Calculated properties

6H-SiC [P63mc], +0.5% biaxial strain in the (10-10) plane; DFT-r2SCAN; ε(0) 10; vs measured: unstrained SiC (6H, P63mc): static permittivity 9.66
Cs2Na2Mg4As3P [I4mm], at 2 GPa; DFT-r2SCAN; ε(0) 12
B2PAs [P-4m2], at 12 GPa; DFT (LDA) (remark: doubtful); ε(0) 10
InSb2GaAlAs5 [Cm]; DFT-r2SCAN (remark: doubtful); ε(0) 21
ordered MgTe0.25Se0.75 [Pm-3m]; DFT-PBEsol (remark: doubtful); ε(0) 25
Ga2Al3P5 [Cm], on the lattice of Ga2Al3As5; DFT-r2SCAN; ε(0) 11
MgCN2 [P63/mmc], +2.25% shear strain between [1-100] and [0001]; DFT-r2SCAN; ε(0) 8
NbK3Se4 [I-43m]; DFT-PBEsol; ε(0) 10
YScGe2O7 [C2]; DFT-PBEsol; ε(0) 12
Ca4AsSbO [I4mm]; DFT-PBEsol (remark: doubtful); ε(0) 21
InSc3Cd2O8 [R-3m], -3.6% biaxial strain in the (0001) plane; r2SCAN+D3(BJ); ε(0) 13
Sc2GaAl2N5 [R3m], on the lattice of Sc2InAl2N5; DFT-PBEsol; ε(0) 60
ordered SrTe0.25Se0.75 [Pmmm]; DFT-r2SCAN; ε(0) 11
CdSc2SeTe3 [P1]; DFT-r2SCAN; ε(0) 10
In2CaS4 [Fd-3m]; DFT-PBEsol; ε(0) 12
BaSrB2S5 [P1]; DFT-PBEsol; ε(0) 8
Lu2SrBaSe6 [Cm]; DFT-PBEsol; ε(0) 15
Cs2CaCd2S4 [C2/m], +1.2% uniaxial strain along [100]; DFT-r2SCAN; ε(0) 11
SrLa2PbO6 [R-3]; DFT-r2SCAN; ε(0) 19
Li2TiN2 [P-3m1], +1.2% uniaxial strain along [1-100]; DFT-r2SCAN (remark: doubtful: two programs disagree under PBEsol); ε(0) 256
LiNa2BrI2 [Cmcm]; DFT-r2SCAN; ε(0) 16
CO2 [C2], -3% biaxial strain in the (001) plane, other dimensions held; DFT-PBEsol; ε(0) 5; vs measured: unstrained CO2 (Pa-3): static permittivity 2.12 (polycrystal, 96% dense, time-domain reflectometry)
SrAg2PbCl6 [R-3], at 1.5 GPa; DFT-r2SCAN; ε(0) 10
Cu3YLa2O6 [C2/m]; DFT-PBEsol; ε(0) 12
InGaP2 [Cmmm], at 1.5 GPa; r2SCAN+D3(BJ); ε(0) 11
ScLiK2Br6 [I4/m]; DFT-PBEsol; ε(0) 13
Cd2Sb2O7 [C2/m]; DFT-r2SCAN; ε(0) 10
TiFr2Cl6 [Fm-3m]; r2SCAN+D3(BJ); ε(0) 6
In2CdSiO6 [R3], +2.25% biaxial strain in the (0001) plane; DFT-r2SCAN; ε(0) 15
RbHS [Cmcm], at 3 GPa, started as Cmcm; r2SCAN+D3(BJ); ε(0) 6
Ac2PH2Br [P-3m1]; DFT-r2SCAN; ε(0) 15
α-TeO2; DFT-PBEsol; ε(0) 26; vs measured: static permittivity 23.4 (single crystal, 298 K)